Calculated properties

r²SCAN+rVV10 predicts that trigonal Cs3Bi2Br9 (P-3m1) has a V/N of 37.8 A^3/atom. Experimentally, it has a volume of 38.79 Å³/atom (diffraction).

r²SCAN+U gives cubic LaCo3Cr4O12 (Im-3) a mean Bader charge on lanthanum atoms of 2.13 e, a mean Bader charge on cobalt atoms of 1.52 e, a mean Bader charge on chromium atoms of 1.90 e and a mean Bader charge on oxygen atoms of -1.19 e.

r2SCAN gives rhombohedral Ba2EuWO6 (R-3) a formation energy of -3.01 eV atom⁻¹.

r²SCAN+rVV10 shifted to the HSE06 gap predicts that Ra2NpS6 (P42/nmc) has a refractive index at 589 nm (E ⊥ c) of 2.83 and a nc(589 nm) of 2.59.

r²SCAN+rVV10 gives monoclinic Ca3NiSb3 (C2/m) a mean Bader charge on calcium atoms of 1.37 e, a mean Bader charge on nickel atoms of -0.45 e and a mean Bader charge on antimony atoms of -1.22 e.

r2SCAN predicts that orthorhombic KC3O3 (Fddd) has a distance to the convex hull of 264 meV per atom, an energy of cohesion of 5.62 eV atom⁻¹ and a density of 2.05 g/cc.

HSE06 gives CaYAuTe3 (Pnma) a theoretical band-gap energy of 1.24 eV.

HSE06 predicts that EuMnTeO6 (P312) has a theoretical direct gap Eg^dir of 0.96 eV.